Simulation summary

[r2SCAN meta-GGA] YGaCO (R3̄m, #166): C13 = 96.02 GPa, C33 = 259.9 GPa, C44 = 93.56 GPa, Poisson's ratio νH in the Hill approximation = 0.235, longitudinal acoustic velocity (polycrystalline average) = 7.187 km s⁻¹, vt (polycrystal) = 4.228 km s⁻¹
[HSE06 hybrid DFT] GdCu₂ (Imma, #74), (001)-plane biaxial strain: +3%, cell clamped out of plane: net magnetic moment μ = 2.5 μB/atom
[vdW-DF-cx] FeB₂ (Pmmn, #59): density of states within about 0.2 eV of the Fermi energy = 0.297 states/eV per atom
[N12] Ti₅Ge₃O (P6₃/mcm, #193): E_f = -1.3 eV per atom
[r2SCAN meta-GGA] RuO2 (C2/m), -0.5% biaxial strain in the (001) plane: a-axis length = 13.88 Å, cell length b = 3.083 Å, length of lattice vector c = 4.685 Å, theoretical density = 6.629 g/cc, mean NN distance = 1.938 Å, smallest first-neighbour distance of oxygen = 1.910 Å; vs observed: unstrained RuO2 (rutile, P42/mnm): density 6.97 g/cm³
[DFT (PBEsol)] Mn₂Co₃Si (P6₃/mmc, #194): C13 = 107.6 GPa, C33 = 289.0 GPa, C44 = 70.64 GPa, maximum site-projected spin moment = 3.171 μB, Poisson's ratio νH in the Hill approximation = 0.311, longitudinal acoustic velocity (polycrystalline average) = 5.964 km s⁻¹
[r2SCAN meta-GGA] Ba₂Si₃O₈ (P2₁, #4), (001)-plane biaxial strain: +1.5%, cell clamped out of plane (remark: without LO-TO splitting): top zone-centre optical mode = 1156 cm⁻¹
[PET-OMat-S (machine-learned potential)] Co2NiCu2 (C2/m): G_Hill = 73.19 GPa, modulus of elasticity (Hill average) = 192.0 GPa, Poisson's ratio νH in the Hill approximation = 0.311, longitudinal acoustic velocity (polycrystalline average) = 5.454 km s⁻¹, vt (polycrystal) = 2.854 km s⁻¹, θD from the mean sound velocity = 424.5 K
[GFN1-xTB (tight binding)] W, -1% uniaxial deformation along [110]: cell volume per atom = 17 Å3/atom; vs observed: unstrained W (Im-3m): volume 15.85 Å³/atom (298 K, diffraction)
[r2SCAN meta-GGA] In₆BAs₇ (R3m, #160): theoretical density = 5.476 g/cc, mean NN distance = 2.525 Å, a-axis length = 4.213 Å, length of lattice vector c = 72.44 Å, average distance from the In site to its 4 nearest neighbors = 2.616 Å
[SCAN] CaPb₄S₅ (I4/m, #87): calculated direct gap Eg,dir = 1.406 eV
[MACE-MPA-0 (machine-learned potential)] ordered Sn₀.₅Si₁.₅O₃ (R3̄, #148) (remark: doubtful: it includes the strain energy of another functional's geometry): relative energy vs. the R3 ordering with 46% heteroatomic pairs = 45.58 meV per atom
[WC] Ti₄Cu₃ (I4/mmm, #139), lattice parameters set to Ti₄Ag₃ values: density of states within about 0.2 eV of the Fermi energy = 0.814 states/eV per atom
[SevenNet-l3i5 (machine-learned potential)] CuZr2Sb3 (P-4m2), +1% biaxial strain in the (001) plane: cell volume per atom = 23 Å3/atom; vs observed: unstrained CuZr2Sb3 (P-4m2): volume 22.51 Å³/atom (diffraction)
[AM05] Ni₅Si (P6̄2m, #189): calculated VBM–CBM gap = 0.0 eV
[HSE06 hybrid DFT] Sr₂OTe (P4/nmm, #129), under 8 GPa: calculated direct gap Eg,dir = 2.502 eV, median of the optical transition energies = 6.940 eV
[DFT (PBEsol)] SrS3 (Aea2), +1.2% biaxial strain in the (001) plane: harmonic mean of the directional hole effective masses = 0.657 m₀, energy relative to the unstrained structure = 1.255 meV per atom, average of the two in-plane principal stresses (tension taken as positive) = 0.701 GPa
[DFT (PBEsol)] Mn₂RuGaN (P4/mmm, #123): calculated VBM–CBM gap = 0.0 eV
[r2SCAN meta-GGA] ZrFeCoIn (F4̄3m, #216): cell volume per atom = 15 Å3/atom
[DFT (PBEsol)] CSi₅ (R32, #155), -0.5% equibiaxial strain in (0001): cell volume per atom = 16 Å3/atom
[DFT (PBEsol)] YGa₄ (P2₁/m, #11): E_f = -0.5 eV per atom
[PET-OMat-S (machine-learned potential)] ScPdNiGa (P6₃mc, #186): lowest zone-center optical phonon frequency (negative if imaginary) = 74.78 cm⁻¹
[r2SCAN meta-GGA] MgCd₂S₃ (P3m1, #156): conduction-band effective mass = 0.20 m₀
[r2SCAN meta-GGA] HfZrPt2Pd4 (P4/mmm), +1.6% biaxial strain in the (110) plane, other dimensions held: energy relative to the unstrained structure = 11.27 meV per atom, average of the two in-plane principal stresses (tension taken as positive) = 6.770 GPa
[MACE-MPA-0 (machine-learned potential)] Fe2PtNiN (P4/mmm) (remark: without LO-TO splitting): top zone-centre optical mode = 443 cm⁻¹
[DFT-LDA] BaSrRhH5 (Imm2): calculated direct gap Eg,dir = 0.704 eV
[MACE-MPA-0 (machine-learned potential)] MgCdSSe (R3m), -1.5% uniaxial strain along [0001]: cell volume per atom = 27 Å3/atom
[MACE-MPA-0 (machine-learned potential)] BeCdSi₂As₄ (I4̄, #82) (remark: without LO-TO splitting): top zone-centre optical mode = 439 cm⁻¹
[SCAN] Co₂AgCuAl₆ (P3m1, #156), under 3 GPa: density of states within about 0.2 eV of the Fermi energy = 0.334 states/eV per atom
[evGW0@r²SCAN] C5H5Br2N (Pca21): calculated VBM–CBM gap = 5.6 eV
[DFT (PBEsol)] orthorhombic KNbO₃, shear strain of +4.5% between the [001] and [100] directions (remark: doubtful: the cells may differ in a second way, such as a distortion that only some of them made, so their differences needn't come from the stated change): conduction-band effective mass = 0.54 m₀
[r2SCAN meta-GGA] Co7Ni5 (Pmm2), +1% uniaxial strain along [001]: net magnetic moment μ = 1.3 μB/atom